DFT results

1. LiPdF6 (#148): r2SCAN+rVV10 maximum local magnetic moment 0.33 Bohr magnetons, J_s 0.13 T, energy of the lowest non-ferromagnetic order relative to the ferromagnetic state 27 meV per magnetic atom
2. W6GeSi (Pmma): DFT (r2SCAN) shear modulus of elasticity 168 GPa, Young's modulus of elasticity 419 GPa
3. SrCu2O2 (1 0 3) surface (#141): DFT (r2SCAN) E_surf 0.91 J m-2
4. Sr3SnTe4 (0 2 1) surface (#65): DFT (r2SCAN) E_surf 0.28 J m-2
5. Zn4GaAlAs2Se4 (#25): DFT (r2SCAN) formation enthalpy -0.72 eV atom⁻¹
6. ZnSnP2 (R-3m), (0001) surface: r2SCAN+rVV10 ionization energy 5.27 eV [experimental value: ZnSnP2 (I-42d): ionisation energy = 5.2 eV]
7. Li3AgZn2Ge2O8 (#81): DFT (r2SCAN) ρ_calc 4.76 g/cc, energy relative to the most stable decomposition products 41 meV per atom, cohesion energy 4.32 eV atom⁻¹
8. Na23AgSi12O36 (#1): DFT (r2SCAN) self-trapping energy E_ST of a hole 1.27 eV, self-trapped hole level depth 2.60 eV
9. Li4Co5Ge3O16 (#3): r2SCAN+U mass loss as O2 in the first decomposition step 1.3 %
10. ThRu4Si6 (#121): r2SCAN+rVV10 formation enthalpy -0.63 eV atom⁻¹
11. Ni8Al15SiO32 (Cmm2): DFT (r2SCAN) shear modulus of elasticity 112 GPa, Young's modulus of elasticity 288 GPa
12. Ba3ScPt2Zn2O3 (#129): DFT (r2SCAN) shear modulus of elasticity 25 GPa, Young's modulus of elasticity 61 GPa
13. VSb2 (#140): DFT (r2SCAN) B_0 71 GPa
14. CaBiO2Cl (#63): r2SCAN+rVV10 ρ_calc 5.78 g/cc, energy relative to the most stable decomposition products 16 meV per atom, cohesion energy 4.63 eV atom⁻¹
15. Be4B6O13 (#217): r2SCANh formation enthalpy -2.71 eV atom⁻¹
16. AmF2 (#62): DFT (r2SCAN) B_0 76 GPa
17. BiMgSbO6 (#113): r2SCAN+rVV10 shear modulus of elasticity 87 GPa, Young's modulus of elasticity 224 GPa
18. Si16O31 (P312): r2SCAN+rVV10 magnetic moment 0.00 μB per atom
19. BaPbAl4B4O14 (Amm2): DFT (r2SCAN) formation enthalpy -2.87 eV atom⁻¹
20. Ag4InNbS6 (P3): DFT (r2SCAN) ρ_calc 5.44 g/cc, energy relative to the most stable decomposition products 77 meV per atom, cohesion energy 3.66 eV atom⁻¹
21. Zr5Zn4 (Im-3m): DFT (r2SCAN) shear modulus of elasticity 38 GPa, Young's modulus of elasticity 101 GPa
22. Li3Mg5Ti14Si2O32 (#1): r2SCAN+U volume 10.8 Å^3/atom
23. Ni8IrAl8Si2 (R-3m): DFT (PBEsol) volume 12.2 Å^3/atom
24. Ge3SiO8 (#14): HSEsol computed smallest direct band-gap energy E_g,dir 4.75 eV, ρ_calc 5.95 g/cc, energy relative to the most stable decomposition products 34 meV per atom